Calculated properties

Q: What does DFT-r2SCAN give for HfTa2C3 [I4/mmm, tetragonal] (-0.8% [100] uniaxial strain)?
A: The calculated band gap is 0.00 eV.

Experiment gives SrO (Fm-3m) at ambient pressure a band gap of 5.8 eV.
Task: estimate the HSE06@PBE result for rock-salt SrO (at 2 gigapascals).
Answer: calculated band gap 5.02 eV

Q: What does DFT-PBEsol give for Ge6SiO8 [P63mc]?
A: The calculated band gap is 2.56 eV.

Experimentally, SbSBr (Pnma) has a band gap of 2.22 eV.
Task: estimate the DFT (LDA) result for SbSBr [Pnma, orthorhombic].
Answer: calculated band gap 1.37 eV

Task: estimate the PBE0@PBE result for NaMgSb [P4/nmm, tetragonal] (biaxially strained by -2.4% in the (001) plane).
Answer: calculated band gap 2.15 eV

When Ba0.5Sr0.5TiO3 (alloy, Pm-3m) is measured, the optical gap is 3.96 eV (film).
Task: estimate the DFT-r2SCAN result for ordered Ba0.5Sr0.5TiO3 [P4/mmm, tetragonal] (ordered P4/mmm structure with 33% unlike-atom pairs) (remark: doubtful: the cells may differ in a second way, such as a distortion that only some of them made, so their differences needn't come from the stated change).
Answer: calculated band gap 2.23 eV

Q: What does DFT-PBEsol give for AuAg2In2 [Aea2, orthorhombic]?
A: The calculated band gap is 0.00 eV.

Experimentally, WSi2 (hexagonal, P6222) has a band gap of 0.4 eV (film, resistivity vs temperature).
Q: What does DFT-HSE06 give for hexagonal WSi2 [P6222] (-3.6% biaxial strain in the (0001) plane)?
A: The calculated band gap is 0.79 eV.

Q: What does HSE06@PBE give for ordered Sn0.5Ge0.5Si2N4 [Pm, monoclinic] ([001] axis strained by +3%, remaining dimensions unchanged)?
A: The calculated band gap is 3.93 eV.

Experiment gives unstrained SrTiO3 (perovskite, Pm-3m) a band gap of 3.26 eV.
Task: estimate the B3LYP result for SrTiO3 [Amm2, orthorhombic] (+1.5% [001] uniaxial strain).
Answer: calculated band gap 3.96 eV

Q: What does PW91 give for ordered Sn0.5Si0.5O2 [P-421m, tetragonal]?
A: The calculated band gap is 1.72 eV.

Experiment gives ZrO2 (cubic fluorite, Fm-3m) at ambient pressure a band gap of 5.8 eV (indirect).
Q: What does GW (G₀W₀@LDA) give for cubic ZrO2 [Fm-3m, cubic] (at 9 gigapascals)?
A: The calculated band gap is 5.16 eV.

Q: What does DFT-PBEsol give for Ti2CoCu [Pm]?
A: The calculated band gap is 0.00 eV.

Q: What does PBE0@PBE give for RbCaInP2 [P-4m2]?
A: The calculated band gap is 2.23 eV.

Experimentally, unstrained BaSnO3 (perovskite, Pm-3m) has a band gap of 3.1 eV.
Task: estimate the PBE0@PBE result for cubic BaSnO3 [Pm-3m] (+0.5% uniaxial strain along [111]).
Answer: calculated band gap 3.27 eV

As measured, Mg0.5Zn0.5O (alloy) has a band gap of 4.5 eV (film).
Q: What does HSE06@PBE give for MgZnO2 [P4/mmm] (-3% uniaxial strain along [100])?
A: The calculated band gap is 3.61 eV.

Task: estimate the DFT-PBE result for GaBP2 [R3m] (+1.6% biaxial strain in the (0001) plane, other dimensions held).
Answer: calculated band gap 0.66 eV

Task: estimate the DFT (LDA) result for HfGe2SiO8 [Pm, monoclinic] (biaxially strained by -1.6% in the (001) plane).
Answer: calculated band gap 1.85 eV

Task: estimate the DFT-PBEsol result for RuCrN2 [P3m1, trigonal].
Answer: calculated band gap 0.00 eV

Task: estimate the DFT (LDA) result for ordered In0.125Ga0.125Al0.75N [Pm, monoclinic] ([010] axis strained by +2.4%, remaining dimensions unchanged).
Answer: calculated band gap 2.57 eV

Task: estimate the PBE0@PBE result for ordered K0.5Li0.5TaO3 [C2, monoclinic] (biaxially strained by +1% in the (010) plane).
Answer: calculated band gap 6.83 eV

Task: estimate the DFT-PBE result for ZrTiN2O [Cm, monoclinic] (at 10 gigapascals).
Answer: calculated band gap 1.28 eV

Q: What does DFT (LDA) give for Pd2CoNi [P-6m2, hexagonal]?
A: The calculated band gap is 0.00 eV.

Measurements on InN (P63mc) find a band gap of 0.68 eV (300 K, direct).
Q: What does DFT-r2SCAN give for rock-salt InN [Fm-3m]?
A: The calculated band gap is 0.41 eV.